Computed values

Within N12, GaAl4N5 in Imm2 is found to have an atomic volume of 10 Å³ per atom.

Within r2SCAN meta-GGA, Ga2In4P3As3 in Pmm2 is found to have an atomic volume of 25 Å³ per atom.

the Ir-Pt compound Ir5Pt3 in P4/mmm (at 5 GPa) was studied in r2SCAN meta-GGA, where its atomic volume equals 14 Å³ per atom.

the lithium strontium arsenide Li4SrAs2 in R-3m was studied in r2SCAN meta-GGA, where its atomic volume equals 19 Å³ per atom.

Within r2SCAN meta-GGA, the Hf-In-Al compound Hf3In2Al in P4/mmm is found to have an atomic volume of 20 Å³ per atom.

the cesium potassium iodide Cs3KI4 in Cmmm was studied in DFT-LDA, where its atomic volume equals 47 Å³ per atom.

the strontium copper hafnium selenide Sr2Cu2HfSe5 in C2/m was studied in DFT (PBEsol), where its atomic volume equals 22 Å³ per atom.

the Zr-Nb compound ZrNb in Fd-3m was studied in BEEF-vdW, where its atomic volume equals 20 Å³ per atom.

the Cu-Ag-In compound CuAg3In2 in P2/m was studied in DFT (PBEsol) (remark: doubtful: it relaxed to a cell whose proportions differ from the given one's by over 8%), where its atomic volume equals 17 Å³ per atom.

Within r2SCAN meta-GGA, the scandium aluminum nitride ScAl3N4 in Pm (+1% biaxial strain in the (100) plane) is found to have an atomic volume of 11 Å³ per atom.

Hg3NCl3 in Pm was studied in PET-OMat-S (machine-learned potential), where its atomic volume equals 27 Å³ per atom.

Within DFT (PBEsol), InMgBr2Cl in P4/mmm is found to have an atomic volume of 27 Å³ per atom.

LuSeF in P4/nmm was studied in mBEEF, where its atomic volume equals 17 Å³ per atom.

InAl3As2P2 in P3m1 was studied in DFT (PBEsol), where its atomic volume equals 23 Å³ per atom.

Mg4LaY in F-43m was studied in r2SCAN+SOC, where its atomic volume equals 27 Å³ per atom.

Within r2SCAN meta-GGA, the europium gold germanide EuAuGe in P-6m2 is found to have an atomic volume of 23 Å³ per atom. Measurements on EuAuGe (Imm2) find a volume of 22.27 Å³/atom (diffraction).

Within MS-PBEl, Ba5SrB2P2O6 in P-6m2 is found to have an atomic volume of 22 Å³ per atom.

Within PET-MAD-S 1.6 (machine-learned potential), YB2C2 in I4/mcm is found to have an atomic volume of 10 Å³ per atom.

Within MS2, the barium gallium antimonide BaGaSb in P3m1 is found to have an atomic volume of 32 Å³ per atom.

BaMgAg2Zn in Imm2 was studied in HSE06 hybrid DFT, where its atomic volume equals 25 Å³ per atom.

the Pd-Au-Cu-In compound PdAuCuIn in Pmmm was studied in MS-B86bl, where its atomic volume equals 16 Å³ per atom.

TiV3 in P4/nmm was studied in DFT-LDA, where its atomic volume equals 13 Å³ per atom.

V2TiCN2 in P-3m1 was studied in HSE06 hybrid DFT, where its atomic volume equals 9 Å³ per atom.

Within PET-OMAD-S (machine-learned potential), the cesium iodide CsI in P63/mmc is found to have an atomic volume of 69 Å³ per atom. In the lab, CsI (Pm-3m) shows a volume of 47.62 Å³/atom (diffraction).

the Ni-Au compound NiAu in P4/nmm (at 8 GPa) was studied in HSEsol (remark: doubtful: the cells may be in different spin or electronic states, so their differences needn't come from the stated change), where its atomic volume equals 14 Å³ per atom.

the Pd-Al compound Pd8Al in I4/mmm was studied in PET-MAD-S 1.6 (machine-learned potential), where its atomic volume equals 15 Å³ per atom.

the indium hafnium oxide In2Hf2O7 in C2/m was studied in SevenNet-l3i5 (machine-learned potential), where its atomic volume equals 16 Å³ per atom.

the Fe-Co-Pt compound FeCoPt2 in P4/mmm was studied in r2SCAN meta-GGA, where its atomic volume equals 14 Å³ per atom.

Al3In3Sb2As4 in P3m1 (at 2 GPa) was studied in r2SCAN+D4, where its atomic volume equals 27 Å³ per atom.

the lithium rhodium oxide Li3RhO4 in Cmmm (-2% biaxial strain in the (010) plane) was studied in r2SCAN meta-GGA, where its atomic volume equals 9 Å³ per atom.

Hf2SnS2Se4 in P3m1 (+1.5% biaxial strain in the (0001) plane) was studied in rVV10, where its atomic volume equals 26 Å³ per atom.

Within DFT-LDA, L12 PtFe3 in Pm-3m (-1.5% biaxial strain in the (111) plane) (remark: doubtful) is found to have an atomic volume of 11 Å³ per atom. As measured, unstrained PtFe3 (Pm-3m) has a volume of 14.49 Å³/atom (diffraction).